Measurements on HfO2 (phase not stated) find an electron affinity of 2.5 eV. According to r2SCAN, the (100) surface of HfO2 in P42/nmc (10.7 Å film) has a CBM depth below vacuum of 1.67 eV.
At the PBE+D3(BJ) level, an atomically thin sheet of monoclinic Ta2GaBiSe8 in No. 3 (thickness of 2 layers) shows a CBM depth below vacuum of 4.82 eV.
In the lab, BN (cubic, F-43m) shows an electron affinity of -0.3 eV. According to HSE03, an atomically thin sheet of hexagonal BN in No. 187 (thickness of 2 layers) (remark: doubtful) has a CBM depth below vacuum of 0.98 eV.
At the rev-vdW-DF2 level, an atomically thin sheet of orthorhombic Ge2NBr in No. 31 (1L nanosheet) shows a CBM depth below vacuum of 4.49 eV.
As measured, InSe (layered, R3m) has an electron affinity of 4.45 eV (few layers). At the LDA level, an atomically thin sheet of monoclinic InSe (thickness of 2 layers) shows a CBM depth below vacuum of 4.25 eV.
At the PBE level, the (100) surface of SnCd2F6 in I4/mmm (7.9 Å film) shows a CBM depth below vacuum of 4.28 eV.
At the PBEsol level, Sb_Ge in a sheet of GeTiO3 (doped with 16.7% antimony) (remark: doubtful) shows a CBM depth below vacuum of 3.60 eV.
According to PBEsol, the (010) surface of SrSO3 in P21/m (15.7 Å film) has a CBM depth below vacuum of 1.95 eV.
According to HSE06@PBE, the monoclinic AlGa3As2P2 (010) surface in No. 8 (film 3.9 angstroms in thickness) has a CBM depth below vacuum of 3.41 eV.
At the PBE level, the orthorhombic AlScLuN3 (010) surface in No. 44 (film 6.8 angstroms in thickness) shows a CBM depth below vacuum of 2.89 eV.
When Sn2S3 (Pnma) is measured, the electron affinity is 3.56 eV (single crystal, 300 K, XPS and IPES). At the HSE06@PBE level, the (010) surface of ottemannite Sn2S3 in Pnma (7.6 Å film) shows a CBM depth below vacuum of 3.80 eV.
At the WC level, the orthorhombic Pb3S2Se (100) surface in No. 44 (film 8.6 angstroms in thickness) shows a CBM depth below vacuum of 3.55 eV.
According to PBE, the rhombohedral HfSrCO (11-20) surface in No. 160 (film 5.2 angstroms in thickness) has a CBM depth below vacuum of 2.49 eV.
At the HSE06@PBE level, the (111) surface of Cs2TeCl6 in Fm-3m (5.8 Å film) shows a CBM depth below vacuum of 3.04 eV.
According to TPSS, the vacancy-ordered double perovskite ZrCs2I6 (111) surface (film 20.0 angstroms in thickness) has a CBM depth below vacuum of 3.71 eV.
At the HSE06@PBE level, the trigonal In2PAs (11-20) surface in No. 156 (film 6.3 angstroms in thickness) shows a CBM depth below vacuum of 4.02 eV.
According to LDA, an atomically thin sheet of monoclinic Sb2S3 in No. 12 (1L nanosheet) has a CBM depth below vacuum of 5.01 eV.
Experimentally, PbSe (Fm-3m) has an electron affinity of 4.2 eV. According to HSE06, the (001) surface of rock-salt PbSe in Fm-3m (15.6 Å film) has a CBM depth below vacuum of 3.61 eV.
At the WC level, a sheet of Pt3S2Se4 shows a CBM depth below vacuum of 4.39 eV.
At the vdW-DF-cx level, the rhombohedral Al2PAs (11-20) surface in No. 160 (film 11.8 angstroms in thickness) shows a CBM depth below vacuum of 4.33 eV.
At the revPBE+D3(BJ) level, the orthorhombic Ga2InAs3 (100) surface in No. 44 (film 6.1 angstroms in thickness) shows a CBM depth below vacuum of 4.53 eV.
According to TPSS, the (001) surface of LaNbO4 in I41/a (5.9 Å film) has a CBM depth below vacuum of 2.55 eV.
According to SCAN, the orthorhombic BiLiSeTe (100) surface in No. 31 (film 8.9 angstroms in thickness) has a CBM depth below vacuum of 4.35 eV.
At the HSE06 level, the trigonal Cd2MgTe3 (11-20) surface in No. 156 (film 4.6 angstroms in thickness) shows a CBM depth below vacuum of 3.11 eV.
According to PBE, the rhombohedral LaNaOSe (11-20) surface in No. 160 (film 12.0 angstroms in thickness) has a CBM depth below vacuum of 2.34 eV.
According to vdW-DF-C09, an atomically thin sheet of orthorhombic MoWSTe3 in No. 26 (1L nanosheet) (remark: doubtful) has a CBM depth below vacuum of 3.72 eV.
According to HSE06, a (10-10) film of AlAs (about 14 Å thick, with P for the outermost As) has a CBM depth below vacuum of 3.72 eV.
At the PBEsol level, the monoclinic TiHfO4 (001) surface in No. 13 (film 10.1 angstroms in thickness) shows a CBM depth below vacuum of 3.85 eV.
When CdSe (hexagonal, P63mc) is measured, the electron affinity is 4.95 eV. According to MS2, the zinc-blende CdSe (110) surface in No. 216 (film 11.0 angstroms in thickness) has a CBM depth below vacuum of 4.30 eV.
Measurements on ZrO2 (phase not stated) find an electron affinity of 2.07 eV. At the HSE06@PBE level, the monoclinic ZrO2 (001) surface (film 7.8 angstroms in thickness) shows a CBM depth below vacuum of 2.55 eV.
Measurements on the (110) surface of GaP (F-43m) find an electron affinity of 3.45 eV (single crystal, (110) face, cleaved surface, approximate preliminary value, photoemission). According to r2SCAN, the (110) surface of zinc-blende GaP in F-43m (3.8 Å film) has a CBM depth below vacuum of 3.70 eV.
At the r2SCAN level, the (001) surface of Na4IrO4 in I4/m (4.8 Å film) shows a CBM depth below vacuum of 2.58 eV.